BaPb3 (R-3m), (0001) surface, 22.9 Å film by HSE12s -> workfunction 3.11 eV
chalcopyrite MgSiAs$_{2}$ (I$\bar{4}$2d), substitutional Ge on the Si site (GeSi), sublattice concentration 1/16 by rMS-RPBEl -> calculated maximum gap around the Fermi energy 1.454 eV, calculated energy gap between occupied and unoccupied states 1.454 eV [measured: undoped MgSiAs2 (I-42d): band gap 1.83 eV]
(1 1 0) O7 Sc2 Zr2 surface (C2/m), 5.3-Å-thick slab by r2SCAN+rVV10 -> calculated minimum direct band gap 4.123 eV
In3Ga2P5 (Imm2), neutral Ga-on-P antisite (site 1 of 3), 30-atom cell by DFT (r2SCAN) (remark: doubtful) -> total spin moment per cell 0.333 Bohr magnetons, maximum spin magnetic moment on a single atom 0.052 Bohr magnetons
ordered Mg$_{3}$Ga$_{0.5}$Al$_{0.5}$ (P4/mmm), neutral Ga on the Al site (GaAl), 64-atom supercell, referenced to the pure elements by r2SCAN+D3(BJ) -> ΔE$_{f}$ -0.41 eV
Ag1 Co2 Cu1 (P3m1), substitutional Li on the Cu site (LiCu) (next to 3 Ag and 9 Cu), x_Li = 16.7% by DFT (r2SCAN) -> density of states within about 0.4 eV of the Fermi energy 0.632 states/eV per atom, degree of spin polarisation around E$_{F}$ -57.87 %, total spin moment per cell 21.86 Bohr magnetons, maximum spin magnetic moment on a single atom 2.031 Bohr magnetons
As2 Mo1 (C2/m), substitutional Al on the Mo site (AlMo), sublattice concentration 1/12 by MACE-MPA-0 (machine-learned potential) -> substitutional energy 1.48 eV
(1 0 0) Cu1 Ge2 Hf1 surface (P4/nmm), 5.6-Å-thick slab by hybrid DFT (HSE06) -> workfunction 4.36 eV
Ba3 Pb4 Zn2 (C2/m) by hybrid DFT (HSE06) -> enthalpy of formation -0.52 eV/atom
SbSeCl (P63mc) by HSE06+D3 -> calculated minimum direct band gap 1.593 eV
A15 Cr$_{3}$Si, substitutional Fe on the Si site (FeSi), x_Fe = 12.5% by DFT-LDA -> density of states within about 0.4 eV of the Fermi energy 0.765 states/eV per atom, degree of spin polarisation around E$_{F}$ -3.35 %, total spin moment per cell 1.889 Bohr magnetons, maximum spin magnetic moment on a single atom 1.407 Bohr magnetons
Cr3Si-type Nb$_{3}$Pt by LDA+SOC -> density of states within about 0.4 eV of the Fermi energy 1.113 states/eV per atom